{"formula": "LiFe₂Br₆", "sg": "Pnnm", "xc": "r2SCAN+U+rVV10", "magnetic moment [μ_B/atom]": 0.11}
{"formula": "LaRu₃Zn₂", "sg": "P6/mmm", "xc": "DFT (r2SCAN)", "ρ_calc [g cm⁻³]": 9.11, "cohesive energy of the solid [eV atom⁻¹]": 4.43, "electronic density of states at the Fermi level N(EF) [per eV per atom]": 0.57}
{"formula": "YBeScO4", "sg": "Pnma", "case": "compare: mixture", "xc": "DFT-LDA", "volume in the local-density approximation [Å^3/atom]": 11.18, "E_f (LDA) [eV atom⁻¹]": -3.662}
{"formula": "NaLi(BF₄)₂", "sg": "R32", "xc": "hybrid DFT (HSE06)", "calculated lowest direct bandgap [eV]": 9.96, "ρ_calc [g cm⁻³]": 2.47, "energy relative to competing phases [meV atom⁻¹]": 50}
{"formula": "LiLu₄RhSi₄", "sg": "P2₁/m", "xc": "DFT (PBE)", "formation energy per atom [eV atom⁻¹]": -0.78}
{"formula": "CoO₂ (cobalt dioxide)", "sg": "I4/m", "xc": "DFT (r2SCAN)", "magnetic moment [μ_B/atom]": 0.00}
{"formula": "Ba₈(O₂)₉", "sg": "Fmmm", "xc": "DFT (r2SCAN)", "magnetic moment [μ_B/atom]": 0.00}
{"formula": "PtRuF6", "sg": "R-3", "xc": "r2SCAN+rVV10", "calculated band gap Eg [eV]": 0.30}
{"formula": "LiHoSe2", "sg": "R-3m", "xc": "hybrid DFT (HSE06)", "remark": "4f levels left out", "calculated lowest direct bandgap [eV]": 3.67}
{"formula": "CoCrO3", "sg": "R3c", "xc": "DFT (r2SCAN)", "calculated band gap Eg [eV]": 0.87}
{"formula": "NaBa₂CuO₄", "sg": "I4/mmm", "case": "compare: mixture", "xc": "DFT (PBEsol)", "volume V from the PBE functional revised for solids (PBEsol) [Å^3/atom]": 15.63, "PBEsol formation enthalpy ΔHf at 0 K [eV atom⁻¹]": -1.871}
{"formula": "scheelite-type HfSiO4", "sg": "I41/a", "xc": "PBE0", "volume [Å^3/atom]": 9.7, "experiment": "HfSiO4 (I41/amd): volume = 10.73 Å³/atom (diffraction)"}